Calculated properties

According to r2SCAN+rVV10, ZrICl2 in Cmcm has an effective mass of electrons along the crystallographic b axis of 0.87 m_e, a m_e*[001] of 2.6 m_e and an electron effective mass along [100] of 2.7 m_e. According to r2SCAN meta-GGA, Ga4TiO8 in C2/m has a mean Bader atomic volume of gallium of 7.8 Å³, a mean Bader atomic volume of titanium of 6.8 Å³ and a mean Bader atomic volume of oxygen of 13.2 Å³. According to r2SCAN meta-GGA, LaPdZn2Ga in Imm2 has a C_abs/V of a small sphere in water (400–700 nm) of 25 μm²/μm³ and a C_abs/V of a small sphere in water (700–1350 nm) of 4.7 μm²/μm³. According to r2SCAN+rVV10, KBiSnCl6 in P4_2nm has a mean net atomic charge of K from Bader analysis of 0.86 e, a mean net atomic charge of Bi from Bader analysis of 1.77 e, a mean net atomic charge of Sn from Bader analysis of 1.39 e and a mean net atomic charge of Cl from Bader analysis of -0.67 e. At the r2SCAN meta-GGA level, Ti3Cu4Al2 in P-3m1 shows a Fermi-level density of states of 0.32 per eV per atom. At the r2SCAN meta-GGA level, V2AlC in R3m (remark: metallic, and in good metals electrons carry most of the heat) shows an electronic part of the thermal conductivity at 300 K derived from the electrical resistivity via the W–F law of 39 W/mK, a ratio of bulk to shear moduli (K/G) of 1.37, a longitudinal sound velocity of 8.62 km/s, a shear wave velocity of 5.24 km/s, an average speed of sound of 5.79 km/s, a Θ_D of 757 K and a minimum lattice thermal conductivity of 2.0 W/mK. Experiment gives V2AlC (211 MAX phase, P63/mmc) a Debye temperature of 696 K (from elastic constants). Experiment gives V2AlC (P63/mmc) a longitudinal speed of sound of 7.989 km/s (polycrystal, ultrasonic speeds of sound) and a transverse speed of sound of 4.913 km/s (polycrystal, ultrasonic speeds of sound). At the r2SCAN meta-GGA level, La2Fe3Ni in R-3m shows a largest local spin moment inside an integration sphere of 2.71 Bohr magnetons. At the r2SCAN+rVV10 level, Mg4MnTe5 in I-4 shows a V_zz(Mg) of 0.043 ×10²¹ V/m², an asymmetry parameter η of the Mg EFG tensor of 0.83, an absolute value of the nuclear quadrupole coupling constant of magnesium of 0.205 MHz, a highest Mg NQR frequency of 0.056 MHz, a V_zz(Mn) of 0.042 ×10²¹ V/m² and an asymmetry parameter η of the Mn EFG tensor of 0.00. At the r2SCAN meta-GGA level, FeRh4Zn2Ga in P4/mmm shows a 450 nm reflectance of 57 %, a 550 nm reflectance of 55 %, a 633 nm reflectance of 55 % and a 650 nm reflectance of 55 %. According to r2SCAN meta-GGA, PrRuO3 in Pnma (remark: 4f levels left out; 4f moments left out) has a slope of E_g versus pressure of -9.7 meV/GPa, a calculated dE_g/d ln V of 1.90 eV, a calculated volume deformation potential of the minimum direct band gap of 1.76 eV, a log-log slope of magnetic moment versus volume of 0.68 and a bulk modulus (K) of 195 GPa. According to HSE06 hybrid DFT, BaPd4As6 in C2/c has a calculated band gap E_g of 0.1 eV. According to r2SCAN+rVV10, C12H12CuN2O8 in P-1 has an energy above hull (E_hull) of 163 meV atom⁻¹, an atomisation energy per atom of 5.03 eV per atom and a crystal density of 1.96 g/cc. At the r2SCAN meta-GGA level, Hf2N in Pnnm shows a V_zz(Hf) of 19.2 ×10²¹ V/m², an asymmetry parameter η of the Hf EFG tensor of 0.31, an absolute value of the nuclear quadrupole coupling constant of hafnium of 1567 MHz, a highest Hf NQR frequency of 333 MHz, a V_zz(N) of 0.35 ×10²¹ V/m² and an asymmetry parameter η of the N EFG tensor of 0.18. According to r2SCAN meta-GGA, La2RuIrB2N2 in P-4m2 has a shear elastic modulus of 71.1 GPa, a tensile modulus of 189 GPa, a Poisson ratio (ν) of 0.33, a crystal density of 9.12 g/cc, a bulk modulus (K) of 185 GPa and an A^U of 0.41. At the r2SCAN meta-GGA level, NdCuGe2 in Cmcm shows an unscreened Drude plasma frequency ħω_p of 3.59 eV, an unscreened plasma energy (minimum over polarisation directions) of 2.72 eV, a lowest plasmon energy ħω_pl of 15.14 eV, a localised surface plasmon Q factor (−ε_1/ε_2) for 633 nm light of 0.17, an α_s (opaque sample) of 39 % and a VLT (10 nm film) of 22 %. At the r2SCAN+rVV10 level, C18H12N2O4Zn in P-1 shows a m_e* at 13° from a of 6.1 m_e and an electron effective mass at 2° from the c axis of 30 m_e. According to r2SCAN meta-GGA, Mg2Ga3CrS8 in R-3m has a largest local spin moment inside an integration sphere of 2.75 Bohr magnetons. According to HSE06 hybrid DFT, C18H16N2S4 in P2_1/c has a calculated band gap E_g of 4.1 eV. At the r2SCAN meta-GGA level, La5Al in Cmmm shows an imaginary part of the interband dielectric function at 3 eV of 8.0 and an imaginary part of the interband dielectric function at 5 eV of 4.9. According to r2SCAN meta-GGA, CaLaPd2Pt6B2 in P6/mmm has an ε_1 at 633 nm of -3.6 and an imaginary part of the dielectric function at 633 nm of 21. According to r2SCAN meta-GGA, RbK2GdV2O8 in P-3m1 has a shear elastic modulus of 27.9 GPa, a tensile modulus of 70.4 GPa, a Poisson ratio (ν) of 0.26, a crystal density of 3.86 g/cc, a bulk modulus (K) of 47.9 GPa and an A^U of 0.86. At the r2SCAN meta-GGA level, Ni4Ga3 in R-3 shows a Fermi-level density of states of 0.52 per eV per atom. According to r2SCAN meta-GGA, Hf3PdPt12 in P4/mmm has a 450 nm reflectance of 55 %, a 550 nm reflectance of 58 %, a 633 nm reflectance of 61 % and a 650 nm reflectance of 61 %. At the r2SCAN+U+rVV10 level, Tl3Mn2I8 in C2/m shows a magnitude of the Mn spin magnetic moment with spin-orbit coupling of 4.47 Bohr magnetons and a net spin magnetisation including spin-orbit coupling of 9.14 μB per formula unit. At the r2SCAN meta-GGA level, Co2Rh3Pt4 in C2/m shows a volume per atom of 14 Å³/atom. At the r2SCAN+rVV10 level, Ba2Mg2P3 in C2/m shows a bulk modulus K of 51 GPa. According to r2SCAN meta-GGA, NiRh4 in Immm has a 450 nm reflectance of 76 %, a 550 nm reflectance of 80 %, a 633 nm reflectance of 81 % and a 650 nm reflectance of 81 %. According to r2SCAN+U shifted to the HSE06 gap, KMnCmWO6 in P2_1 has a lowest photon energy with direct absorption coefficient α_dir ≥ 1 μm⁻¹ of 3.44 eV, a calculated energy difference ΔE (absorption onset minus band gap) of 0.35 eV, a lowest photon energy with direct absorption coefficient α_dir ≥ 10 μm⁻¹ of 3.61 eV, a coefficient of direct absorption for 589 nm light of 0.00 per μm and a maximum theoretical PV efficiency for a 0.5-micrometer-thick absorber (direct absorption only) of 1.4 %. At the r2SCAN+U level, Ba2ScWO6 in R-3m shows a m_e* of 0.82 m_e. At the r2SCAN+rVV10 level, Ba5SiSb2 in Pnma shows an energy spacing of the two uppermost valence bands of 0.00 eV. According to r2SCAN meta-GGA, La4MgZn5 in P4/mmm has a spectral width of the indefinite-permittivity range of 0.00 eV and an average imaginary part of the interband relative permittivity (800–2500 nm) of 47. According to r2SCAN+rVV10, CsAuSe2 in P4/mbm has an enthalpy of formation of -0.7 eV per atom.